First-principles data

formula  space group  case  lab value  method  computed direct band gap [eV]
SiO2  C2221  (110) surface, 4.4 Å film  bulk SiO2 (P42/mnm): optical gap = 8.75 eV (single crystal, 290 K, optical absorption threshold)  LDA  5.535
ordered Mg0.25Cd0.25Zn0.5S  No. 8  (010) slab, t_film = 5.9 Å  -  r2SCAN  3.046
3R-molybdenum(IV) selenide  No. 160  -  MoSe2 (2H, P63/mmc): smallest direct gap = 1.69 eV (single crystal, 77 K, A exciton series limit, E perpendicular to c, exciton absorption series)  HSE06@PBE  2.025
Ba2YTaO6  Fm-3m  (110) surface, 9.0 Å film  bulk Ba2YTaO6 (Fm-3m): band gap = 4.6 eV (powder, diffuse reflectance)  HSE06@PBE  3.743